Task: estimate the PET-OMat-S (machine-learned potential) result for W2CoNi in Fm-3m (at 6 GPa).
Answer: volume per atom 13.1 Å³/atom

Task: estimate the GGA-PBE result for MgZn5O6 (magnesium zinc oxide) in P31m (under biaxial strain of +2% in the (10-10) plane).
Answer: volume per atom 12.6 Å³/atom

Q: What does GGA-PBEsol give for CoCuAl5 intermetallic in Cm?
A: The volume per atom is 14.1 Å³/atom.

Q: What does GGA-PBEsol give for CuAl2B6 (copper aluminum boride) in C2/m?
A: The volume per atom is 8.4 Å³/atom.

Task: estimate the GGA-PBEsol result for HfTiZr2O8 (hafnium titanium zirconium oxide) in I-42m.
Answer: volume per atom 10.8 Å³/atom

Q: What does PBE+D3(BJ) give for NbMoSe2S2 in P3m1 (-1% uniaxial strain along [1-100])?
A: The volume per atom is 19.1 Å³/atom.

Q: What does r²SCAN give for Nb4Hf2C3 (niobium hafnium carbide) in C2/m?
A: The volume per atom is 14.8 Å³/atom.

Task: estimate the DFT-LDA result for ZnSnO3 (zinc tin oxide) in C2/m.
Answer: volume per atom 11.9 Å³/atom

Q: What does PET-MAD-S 1.6 (machine-learned potential) give for GeTaCSn in P3m1 (at 12 GPa)?
A: The volume per atom is 17.0 Å³/atom.

Q: What does SevenNet-0 (machine-learned potential) give for Ge3Si11 in Imm2 (under uniaxial strain of -1.5% in the [100] direction)?
A: The volume per atom is 20.9 Å³/atom.

Q: What does bond-order (force field) give for zincblende GaAs in F-43m (under biaxial strain of +1.5% in the (110) plane)?
A: The volume per atom is 23.2 Å³/atom.
In experiments on unstrained GaAs (F-43m), the volume is 22.59 Å³/atom (diffraction).

Task: estimate the GFN1-xTB (tight binding) result for GeSi3 in Fmm2 (under uniaxial strain of -1.5% in the [001] direction).
Answer: volume per atom 23.6 Å³/atom